Calculated properties

trigonal Nb₂W [#164]
functional: PBEsol
volume: 16.8 Å³/atom

cubic copper vanadium selenide [#215]
functional: r2SCAN
volume: 21.8 Å³/atom

hexagonal MoN₂Ti [#187]
functional: PBEsol
volume: 9.5 Å³/atom

tetragonal Ni₂Sn₂TiZr [#115]
functional: PET-OMAD-S (machine-learned potential)
volume: 17.8 Å³/atom

cubic tantalum carbide
functional: SevenNet-0 (machine-learned potential)
volume: 11.3 Å³/atom
experimental value: volume 11.04 Å³/atom (diffraction)

rutile-type osmium dioxide
functional: r2SCAN
volume: 10.6 Å³/atom
experimental value: volume 10.75 Å³/atom (diffraction)

CrB-type nickel monoboride, -2.4% biaxial strain in the (100) plane
functional: PBEsol
volume: 7.7 Å³/atom
experimental value: unstrained NiB (Cmcm): volume 8.02 Å³/atom (diffraction)

tetragonal zirconium dihydride, at 15 GPa
functional: PET-OMAD-S (machine-learned potential)
volume: 8.1 Å³/atom
experimental value: ZrH2 (I4/mmm) at ambient pressure: volume 9.09 Å³/atom (diffraction)

zinc-blende GaSb [F-43m]
functional: CHGNet 0.3.0+D3(BJ) (machine-learned potential)
volume: 28.3 Å³/atom

rhombohedral Al₃BaH₃Si₃Sr₂ [#146]
functional: PBEsol
volume: 19.1 Å³/atom

nickeline (nickel arsenide)
functional: PBEsol
volume: 13.9 Å³/atom
experimental value: volume 14.07 Å³/atom (diffraction)

cubic I₄LiNa₃ [#221]
functional: rSCAN
volume: 32.4 Å³/atom

cristobalite-type boron arsenate [#82], at 3 GPa
functional: PBE
volume: 11.4 Å³/atom
experimental value: BAsO4 (I-4) at ambient pressure: volume 11.26 Å³/atom (diffraction)

half-Heusler HfNiSn [F-43m]
functional: PBEsol
volume: 18.3 Å³/atom
experimental value: volume 18.76 Å³/atom (diffraction)

cubic strontium chloride, +1% biaxial strain in the (110) plane
functional: PBEsol
volume: 27.8 Å³/atom
experimental value: unstrained SrCl2 (Fm-3m): volume 28.30 Å³/atom (diffraction)

trigonal Al₃N₂P [#156]
functional: PBEsol
volume: 13.2 Å³/atom